Simulation summary

AlIn4GaTe3Se3, 2D sheet, in-plane strain: -1.5%, biaxial
functional: PBE
m_e*: 0.15 m_e

Be2ScN2Cl (space group P-6m2, #187)
functional: PBE
remark: doubtful: the gap is so narrow that the bands may be inverted
m_e*: 1.17 m_e

Ba2ScNbO6 (space group Amm2, #38), at the lattice parameters of Sr2ScNbO6
functional: PBEsol
remark: doubtful
m_e*: 0.72 m_e

GaAlNP (space group P3m1, #156)
functional: PET-OMat-S (machine-learned potential)
mean atomic volume: 15.9 Å³/atom

NbWSe5 (space group Pmn2_1, #31), at 2.5 GPa
functional: PET-OMat-S (machine-learned potential)
mean atomic volume: 29.7 Å³/atom

WSi2C3 (space group P3m1, #156)
functional: PBE
density of states within about 0.2 eV of the Fermi energy: 0.267 states/eV per atom
directionally averaged bare plasma frequency: 2.760 eV
basal-plane Drude plasma energy ħω_p: 3.142 eV
c-axis unscreened plasma energy: 1.767 eV
⟨ρλ⟩ (orientational average): 23.87 10⁻¹⁶ Ω m²
ab-plane ρ × λ: 18.68 10⁻¹⁶ Ω m²

Ta6CN2 (space group C2/m), +2.4% biaxial strain in the (001) plane
functional: LDA
density of states within about 0.2 eV of the Fermi energy: 0.423 states/eV per atom

CuGaS2 (space group R-3m, #166), +3% isotropic strain within the (0001) plane
functional: r2SCAN
mean atomic volume: 16.2 Å³/atom
measured: unstrained CuGaS2 (I-42d): volume 18.72 Å³/atom (diffraction)